CdZn3Hg2S5Se (space group No. 8) (+1.2% biaxial strain in the (001) plane) was studied in hybrid DFT (HSE06) (remark: without LO-TO splitting), where its highest zone-center phonon equals 311 cm-1. Within DFT (LDA), MoP (space group No. 187) (+2.4% uniaxial strain along [1-100], other dimensions held) (remark: without LO-TO splitting) is found to have a highest zone-center phonon of 411 cm-1. In the lab, unstrained MoP (P-6m2) shows a highest zone-centre phonon of 409 cm⁻¹ (single crystal, Raman at room temperature). Within DFT (r2SCAN), TiCuB (space group Cmcm) (remark: without LO-TO splitting) is found to have a highest zone-center phonon of 871 cm-1. FeSi2 (space group No. 225) was studied in DFT (LDA) (remark: without LO-TO splitting), where its highest zone-center phonon equals 331 cm-1. AlSiTe3 (space group No. 12) (on the lattice of InSiTe3) was studied in rVV10 (remark: without LO-TO splitting), where its highest zone-center phonon equals 458 cm-1. Na2Te5 (space group No. 12) was studied in DFT (r2SCAN) (remark: without LO-TO splitting), where its highest zone-center phonon equals 172 cm-1. LaIrGa3 (space group No. 107) was studied in SevenNet-0 (machine-learned potential) (remark: without LO-TO splitting), where its highest zone-center phonon equals 203 cm-1. Zr5Cd (space group No. 65) was studied in DFT (r2SCAN) (remark: without LO-TO splitting), where its highest zone-center phonon equals 189 cm-1. AuGeAs2 (space group C2/m) (+3% biaxial strain in the (100) plane, other dimensions held) was studied in MACE-MPA-0 (machine-learned potential) (remark: without LO-TO splitting), where its highest zone-center phonon equals 214 cm-1. AgSbS (space group No. 31) (on the lattice of CuSbS) was studied in DFT (r2SCAN) (remark: without LO-TO splitting), where its highest zone-center phonon equals 372 cm-1. VNb5N6 (space group No. 189) was studied in DFT-PBEsol (remark: without LO-TO splitting), where its highest zone-center phonon equals 677 cm-1. AuGeBi (space group No. 156) was studied in DFT (r2SCAN) (remark: without LO-TO splitting), where its highest zone-center phonon equals 153 cm-1. Ni2RhAl (space group P4/mmm) was studied in hybrid DFT (HSE06) (remark: doubtful: it relaxed to a cell whose proportions differ from the given one's by over 8%; without LO-TO splitting), where its highest zone-center phonon equals 328 cm-1. MgLa2Ga3 (space group No. 123) was studied in hybrid DFT (HSE06) (remark: without LO-TO splitting), where its highest zone-center phonon equals 213 cm-1. Within PET-OMat-S (machine-learned potential), CaAlIn (space group No. 139) (remark: without LO-TO splitting) is found to have a highest zone-center phonon of 238 cm-1. Hf3ZrCN3 (space group No. 71) was studied in DFT-PBEsol (remark: without LO-TO splitting), where its highest zone-center phonon equals 615 cm-1. Within DFT-PBEsol, LiYTe2 (space group No. 123) (remark: without LO-TO splitting) is found to have a highest zone-center phonon of 205 cm-1. AgZn2GaO4 (space group No. 121) was studied in DFT-PBEsol (remark: without LO-TO splitting), where its highest zone-center phonon equals 627 cm-1. Within PET-OMat-S (machine-learned potential), TaNbGe (space group I4mm) (remark: without LO-TO splitting) is found to have a highest zone-center phonon of 203 cm-1. Within DFT-PBEsol, ordered Ba0.25Ca0.75Si2 (space group No. 155) (remark: without LO-TO splitting) is found to have a highest zone-center phonon of 447 cm-1. Within DFT (r2SCAN), SrMgZnGa2 (space group I-4m2) (at 3 GPa) (remark: without LO-TO splitting) is found to have a highest zone-center phonon of 265 cm-1. BeZn3Te4 (space group No. 121) (+2% biaxial strain in the (001) plane) was studied in DFT (r2SCAN) (remark: without LO-TO splitting), where its highest zone-center phonon equals 412 cm-1. Within DFT (LDA), CdPbAs2 (space group No. 115) (remark: without LO-TO splitting) is found to have a highest zone-center phonon of 207 cm-1. LaCuOS (space group No. 129) was studied in DFT (r2SCAN) (remark: without LO-TO splitting), where its highest zone-center phonon equals 469 cm-1.